DFT results

With HSE06+D3, we obtain for monoclinic BiS2 (bismuth disulfide) (C2/m) a cell volume per atom of 22.5 Å³/atom.
Calculations on tetragonal NH6AsO4 (ADA) (I-42d) with HSE06 hybrid DFT yield a cell volume per atom of 9.7 Å³/atom. As measured, NH6AsO4 (I-42d) has a volume of 9.53 Å³/atom (diffraction).